Computed values

According to GW (G0W0 from HSE06), Cs2SnBrCl3I2 [Fmm2, #42] has a calculated E_gap of 3.86 eV.
At the DFT-LDA level, Cu2CdSiSe2Te2 [C2, #5] shows a formation energy of -0.23 eV/atom.
According to PET-OMAD-S (machine-learned potential), Al2Se5 [I4/m] has a GH of 24.84 GPa, a Hill Young's modulus EH of 55.93 GPa, an elastic stiffness coefficient c11 of 54.66 GPa, an elastic stiffness coefficient c12 of -4.11 GPa, an elastic stiffness coefficient c13 of 11.45 GPa and an elastic stiffness coefficient c33 of 92.37 GPa.
At the r2SCAN meta-GGA level, W2TiSi2C5 [R3m, #160] (uniaxially strained by +2% along [0001]) shows a strain averaged over the two transverse directions of -0.478 %.
At the HSE06 hybrid DFT level, Cs2V2Br5Cl [Amm2] (remark: not the ground state) shows a lowest optical-branch frequency at the BZ center (negative for an imaginary mode) of 24.60 1/cm.
At the DFT (PBEsol) level, Ba2Mn2Ni2SbAs3 [C2, #5] shows a mean nearest-neighbour (NN) distance of arsenic for a coordination number of 4 of 2.381 Å and a mean nearest-neighbour (NN) distance of antimony for a coordination number of 4 of 2.544 Å.
At the DFT (PBEsol) level, TiAg4Al [Cmmm, #65] shows a volume per atom of 16.1 Å^3/atom.
At the r2SCAN meta-GGA level, chalcopyrite magnesium silicon diphosphide (at 0.5 GPa) shows a volume per atom of 20.6 Å^3/atom. Experiment gives MgSiP2 (I-42d) at ambient pressure a volume of 20.65 Å³/atom (diffraction).
At the PET-MAD-S 1.6 (machine-learned potential) level, Fr2GeCl4 [I4/mmm, #139] (remark: without LO-TO splitting) shows a highest-frequency Γ mode without LO–TO splitting of 184 1/cm.
According to HSE06 hybrid DFT, ordered Mo0.25W0.75O3 [Pm, #6] (-0.8% (001) biaxial strain) has an energy relative to the unstrained structure of 1.661 meV per atom and a half-trace of the in-plane stress tensor (compression negative) of -2.378 GPa.
According to AM05, TiNbC2 [R-3m] has a calculated E_gap of 0.00 eV.
According to DFT (PBEsol), KSePTe [Cc, #9] has a mean nearest-neighbour distance of Te of 2.432 Å.
At the WC level, potassium calcium bromide [Cmcm, #63] shows a volume per atom of 31.6 Å^3/atom.
At the vdW-DF-cx level, LuGeS [P4/nmm, #129] shows a density of states N(E) averaged over approximately EF ± 0.4 eV of 0.315 states/eV per atom.
At the r2SCAN meta-GGA level, Sc3InO6 [R-3, #148] shows an electron effective mass m* of 1.00 m_e.
At the r2SCAN meta-GGA level, FeIr7 [Fm-3m, #225] (at 5 GPa) (remark: not the ground state) shows a length of lattice vector a of 7.628 Å, a mass density of 20.97 g/cc, an average nearest-neighbor distance ⟨dNN⟩ of 2.697 Å, a minimum distance from Ir to its nearest neighbors of 2.697 Å, a distance from iridium to the furthest atom in its first coordination sphere of 2.697 Å and a volume change of -1.394 %.